Benchmark for LiBaB3S6 (Cc)

Volume: experiment: 22.00 Å³/atom (diffraction) | calculated: GGA-PBE 23.19 Å³/atom; r2SCAN meta-GGA 22.52 Å³/atom; PET-OMAD-S (machine-learned potential) 21.79 Å³/atom; PBE+D3 22 Å³/atom; PET-OMat-S (machine-learned potential) 23.4 Å³/atom; r²SCAN+rVV10 21.72 Å³/atom